According to DD-r2SCANH with spin-orbit coupling, Zn2MgO3 (Immm, orthorhombic) has a calculated band gap of 4.68 eV. Measurements on Zn2MgO3 (alloy, P63mc) find a band gap of 3.99 eV (film, optical transmission).
According to HSE06, TlSbO3 (P6322, hexagonal) has a calculated band gap of 3.23 eV.